Calculated properties

## NiAs-type MoN, [1-100]–[11-20] shear strain: +2.25%
DFT (LDA) results
calculated band gap: 0.00 eV
measured: unstrained MoN (P63mc): band gap 0 eV (a metal, no gap)

## Ca2HN (P-3m1), at the lattice parameters of Ca2NF
HSE06@PBE results
calculated band gap: 2.79 eV